Calculated properties

| compound | symmetry | system | theory | calculated electronic band gap [eV] | measured |
|---|---|---|---|---|---|
| C6Cl2N2S4 | P21/c, No. 14 | P = 6 GPa | mBEEF | 0.51 | - |
| Pd2PuSi2 | I4/mmm, No. 139 | +0.8% isotropic strain within the (110) plane | HSE06 | 0.00 | - |
| LaN4Rb2Re | I-4, No. 82 | P = 0.5 GPa | HSE06 | 2.92 | - |
| Hf4S9SeSn | P3m1, No. 156 | P = 2 GPa | r2SCAN+D3(BJ) | 0.75 | - |
| BNb | Pnma, No. 62 | - | HISS | 0.00 | BNb (B_f, Cmcm): band gap 0 eV (a metal, no gap) |
| InAsS | C2/m | - | r2SCAN | 1.26 | - |
| FSe2 | C2/m, No. 12 | - | B1WC | 0.83 | - |
| NbPd2 | Immm | at 3 GPa | r2SCAN-L | 0.00 | - |
| double perovskite Sr2AlTaO6 | Fm-3m | - | TPSS | 3.80 | - |
| Tl2Te | P-3m1 | - | WC | 0.00 | - |
| GdMn2Si2 | I4/mmm | -0.8% biaxial strain in the (001) plane | PBEsol+SOC | 0.00 | - |
| Br2CrFGa | P4/mmm, No. 123 | AFM stacking of FM (100) layers | TASK | 0.00 | - |
| OSSc2Zr6 | Fm-3m, No. 225 | - | PBEsol | 0.00 | - |
| ordered PbSe0.5Te0.5 | R-3m, No. 166 | - | PBEsol | 0.42 | PbSe0.5Te0.5 (alloy, Fm-3m): band gap 0.3 eV (300 K, optical gap) |
| Ba3OP2Zn | P4/mmm, No. 123 | P = 1.5 GPa | ωB97X | 5.63 | - |
| LiBa2CuSb2 | P-6m2 | - | PBE0-1/3 | 1.89 | - |